Computed values

Within hybrid DFT (HSE06), baddeleyite-type niobium oxynitride (P2_1/c) is found to have a calculated least direct gap of 2.86 eV. Experiment gives NbON (P21/c) a band gap of 2.1 eV (film).

Within hybrid DFT (HSE06), BeCN2 (Cmc2_1) is found to have a calculated band gap of 1.91 eV.